Calculated properties

According to MACE-MPA-0 (machine-learned potential), Co2HfSi2 (cobalt hafnium silicide) in #139 (ε_biax = +0.8% in the (001) plane) has a volume of 13.6 Å³ per atom.
According to r2SCAN, ordered Sn0.5Ge0.5Sb2Se4 in #8 (ε_biax = -1.5% in the (010) plane) has a volume of 28.6 Å³ per atom.
According to PET-OMat-S (machine-learned potential), WIrO6 (tungsten iridium oxide) in #123 (uniaxial [001] strain of -2.4%) has an energy relative to the unstrained cell of 15.72 meV/atom and a uniaxial stress, positive in tension of -15.20 GPa.
According to PBEsol, a sheet of InGaSe2 (on the lattice of InGaS2) (remark: doubtful) has an ionization potential of 5.56 eV.
According to HSE06, 4H-BaMnO3 in P63/mmc (remark: not the ground state) has a largest spin moment on one atom of 2.947 μB. Measurements on BaMnO3 (P63cm) find an ordered moment of 1.31 μB (for Mn, at 1.7 K, by neutron diffraction, on a powder).
According to PBE, YAl3Ga2N6 in P3m1 has a calculated smallest direct gap of 1.169 eV.
At the LDA level, V2O5 in Pmm2 shows an energy of formation of -2.57 eV per atom. Experimentally, V2O5 (Pmmn) has a formation enthalpy of -373 kcal/mol (298 K).
According to PBEsol, In2AlNSb2 in #119 has a density of states within about 0.2 eV of the Fermi level of 0.343 states/eV per atom.
According to PBEsol, ordered CsPbCl1.5Br1.5 in #99 (pressurized to 2 GPa) has a lattice constant a of 5.580 Å, a lattice constant c of 11.35 Å, a density of 4.825 g/cm³, a mean distance to the nearest neighbour of 2.976 Å, a shortest distance from Cs to its first shell of neighbours of 3.671 Å and a longest distance from Cs to its first shell of neighbours of 3.959 Å.
At the r2SCAN level, In3Al4NAs6 in #160 (using the Ga3Al4NAs6 cell parameters) shows a mean distance to the nearest neighbour of 2.336 Å and a mean distance from the In site to its first shell of neighbours of 2.453 Å.
According to HSE06@PBE, ordered Ba0.5Ca0.5WO4 in #82 (ε_biax = -1.5% in the (001) plane) has a calculated smallest direct gap of 6.138 eV.
According to PBEsol, a freestanding sheet of HfSnTe4 (hafnium tin telluride) (remark: without LO-TO splitting) has a top optical phonon of 168 cm⁻¹.
According to PBEsol, CuSbF4 in #65 (pressurized to 2 GPa) (remark: doubtful) has a density of states within about 0.2 eV of the Fermi level of 0.439 states/eV per atom.
At the PW91 level, ScAgF4 (scandium silver fluoride) in #166 (remark: doubtful: it includes the strain energy of another functional's geometry) shows an energy of formation of -2.92 eV per atom.
At the GFN1-xTB (tight binding) level, Co4GeSi3 in R3 (+1% uniaxial strain along [11-20]) shows a volume of 11.6 Å³ per atom.
According to SevenNet-0 (machine-learned potential), In4Al4NP7 in Cm has a shear modulus (Hill average) of 28.22 GPa, a Young's modulus (Hill average) of 74.77 GPa, a Poisson's ratio (Hill average) of 0.325, a Vickers hardness (empirical estimate) of 4.261 GPa, a longitudinal speed of sound in a polycrystal of 5.380 km/s and a transverse speed of sound in a polycrystal of 2.741 km/s.
According to SevenNet-0 (machine-learned potential), Fe2PtNi intermetallic in #65 has a lowest optical phonon at the zone centre (negative if imaginary) of 41.03 cm⁻¹.
According to HSE06@PBE, Li2HfWO6 (lithium hafnium tungsten oxide) in #5 (uniaxial [001] strain of +0.8%) has a calculated band gap of 5.29 eV.
At the PBEsol level, HfZr2CN2 in #156 (uniaxial [0001] strain of -2.4%) shows a density of states within about 0.2 eV of the Fermi level of 0.281 states/eV per atom, an energy relative to the unstrained cell of 8.584 meV/atom and a uniaxial stress, positive in tension of -9.533 GPa.
According to PBEsol, ZrTi2N3 in Immm has a volume of 10.2 Å³ per atom.
According to WC, lanthanum manganese oxide in #221 has a net moment of 0.70 μB per atom.
At the r2SCAN+rVV10 level, ordered Mg0.5Cd0.5PbO2 in #107 shows a lattice constant a of 5.760 Å, a lattice constant c of 25.34 Å, a density of 7.288 g/cm³, a mean distance to the nearest neighbour of 2.175 Å, a shortest distance from Pb to its first shell of neighbours of 2.332 Å and a longest distance from Pb to its first shell of neighbours of 2.347 Å.
According to BLYP, Zn2PCl in #115 has a volume of 27.1 Å³ per atom.
According to PBE, 6H-carborundum (ε_biax = +0.5% in the (0001) plane) has a lowest optical phonon at the zone centre (negative if imaginary) of 140.9 cm⁻¹, a mean electronic relative permittivity of 7.136, a long-wavelength refractive index (mean over directions) of 2.671 and a birefringence (extraordinary less ordinary index) of 0.036. Experiment gives unstrained SiC (6-layer polytype, P63mc) a size of the birefringence of 0.043 (at 589 nm, Thibault's sodium-light value). Experiment gives unstrained SiC (6H, P63mc) an electronic permittivity of 6.52. Experiment gives unstrained SiC (α, 6H, P63mc) a refractive index of 2.67.
According to MACE-MPA-0 (machine-learned potential), In4P3N in #215 (ε_biax = +0.8% in the (001) plane) has an energy relative to the unstrained cell of 0.845 meV/atom and a mean in-plane stress, positive in tension of 0.735 GPa.
According to PBEsol, WC2 (tungsten carbide) in #194 (using the WB2 cell parameters) has a density of states within about 0.4 eV of the Fermi level of 0.476 states/eV per atom.
At the PET-OMAD-S+D3(BJ) (machine-learned potential) level, In5As3Sb2 in C2 shows a bulk modulus of 53 GPa.
According to PET-OMat-S (machine-learned potential), Mg3V2As3 in R32 (remark: without LO-TO splitting) has a top optical phonon of 360 cm⁻¹.
According to r2SCAN, Pb3SnTi2O9 (lead tin titanium oxide) in #65 (pressurized to 3 GPa) (remark: doubtful) has a hole mass (harmonic mean over directions) of 0.520 m_e.
According to RPBE, CaFCl in P63/mmc has a calculated band gap of 5.76 eV.
At the PBEsol level, yttrium orthoniobate in #4 (uniaxial [001] strain of +1.5%) shows a lattice constant a of 5.151 Å, a lattice constant b of 5.161 Å, a lattice constant c of 5.416 Å, a density of 5.729 g/cm³, a mean distance to the nearest neighbour of 2.013 Å and a shortest distance from Nb to its first shell of neighbours of 1.910 Å. When unstrained YNbO4 (β-fergusonite, C2/c) is measured, the density is 5.57 g/cm³ (calculated from cell).
At the PBE+D3(BJ) level, ordered In0.5Ga0.5As0.5Sb0.5 in #160 shows a volume of 29.1 Å³ per atom.